Simulation summary

We ran HSE06 on RbMgBO3 (space group P213) and found that its volume is 14.0 Å³ per atom.
When LiAcTi2O6 (space group R3) is calculated with r2SCAN, the volume is 11.9 Å³ per atom.
When TiO2 (space group P21/c) is calculated with r2SCAN, the volume is 10.3 Å³ per atom. In the lab, TiO2 (P42/mnm) shows a volume of 10.38 Å³/atom (diffraction).
When MgPd2 (space group Pnma) is calculated with r²SCAN+rVV10, the volume is 15.1 Å³ per atom.